Calculated properties

GGA-PBEsol run on orthorhombic Ag2Se (001), thickness t = 15.4 Å finished: calculated bandgap = 0.0 eV [experimental value: bulk Ag2Se (P212121): band gap 0.07 eV (approximate)]
revPBE run on 3C-SiC finished: calculated bandgap = 1.4 eV [experimental value: band gap 2.2 eV (β (cubic, diamond-type))]
r²SCAN run on Ga2AlP2As [P3m1], (11-20) surface, 3.9 Å film finished: calculated bandgap = 2.2 eV
HSE06 run on HfZrSe2Te2 [P2/m, monoclinic] finished: calculated bandgap = 0.0 eV
PBE+D3(BJ) run on Hf2ZrS6 [C2/m, monoclinic] finished: calculated bandgap = 0.8 eV
LDA run on Sr2LaIn [Fm-3m] finished: calculated bandgap = 0.0 eV
PBE0@PBE run on CaCd2C3N6 (010) [C2/m, monoclinic], thickness t = 5.3 Å finished: calculated bandgap = 4.3 eV
HSE06@PBE run on Bi2Te2Se [R-3m, rhombohedral], sheet, thickness 1 layer finished: calculated bandgap = 1.4 eV [experimental value: bulk Bi2Te2Se (R-3m): band gap 0.29 eV (maximum of Bi2Te3-Bi2Se3 alloy series, near this composition)]
PBE0 run on Sc2GaN3 [Cmc21, orthorhombic] finished: calculated bandgap = 2.8 eV
LDA run on GaAlO3 (10-11) [R-3, rhombohedral], thickness t = 4.1 Å finished: calculated bandgap = 2.4 eV [experimental value: GaAlO3 (alloy, R-3c): band gap 6.45 eV (film, XPS energy-loss onset)]
PBEsol+D3 run on wurtzite AlP (10-10), thickness t = 16.7 Å finished: calculated bandgap = 1.7 eV [experimental value: bulk AlP (F-43m): band gap 2.45 eV (300 K, indirect absorption edge)]
HSEsol run on Pt2S3Te, sheet finished: calculated bandgap = 0.7 eV